crystal & symmetry & case & method & cell volume per atom [Å^3/atom] & experimental value \\
\hline
W2Mo2GeSi7 & P4mm & -2.4% biaxial strain in the (001) plane & r2SCAN & 13.1 & - \\
BeHg$_2$STe$_2$ & Imm2 & - & PBEsol & 26.8 & - \\
Sn2S3Se & P3m1 & - & optB88-vdW & 24.7 & - \\
MoNbS$_3$Se & P3m1 & - & PBE+D3(BJ) & 18.5 & - \\
W$_2$Si$_3$C$_5$ & I$\bar{4}$m2 & -2% biaxial strain in the (001) plane & PBEsol & 11.1 & - \\
Ba2In2O5 & Ima2 & - & PBEsol+D3(BJ) & 16.7 & volume = 16.97 Å³/atom (diffraction) \\
Ca$_4$NSbBr$_2$ & I$\bar{4}$m2 & at 2 GPa & PBEsol & 24.8 & - \\
PdPtGe$_2$ & P2$_1$/m & +3% uniaxial strain along [010] & PBEsol & 16.1 & - \\
VW$_3$S$_8$ & Pmm2 & - & GFN1-xTB (tight binding) & 16.5 & - \\
cubic TiSrO$_3$ & Pm$\bar{3}$m & +0.75% biaxial strain in the (001) plane & rigid-ion Morse (force field) & 12.2 & unstrained TiSrO3 (Pm-3m): volume = 11.91 Å³/atom (diffraction) \\
WMoO$_5$ & Cmmm & - & PBEsol & 17.6 & - \\
Ti$_2$CN & C2/m & C2/m order & PET-OMat-S (machine-learned potential) & 9.9 & - \\
Co$_2$Ho$_2$Mg & Cmmm & - & PBE & 20.9 & - \\
Ni$_2$MnCo$_2$Fe$_5$ & P4/mmm & - & PBEsol & 10.9 & - \\
InVLi$_2$O$_4$ & P2/m & - & PBE & 10.3 & - \\
GaP & - & - & PBE & 21.3 & volume = 20.24 Å³/atom (diffraction) \\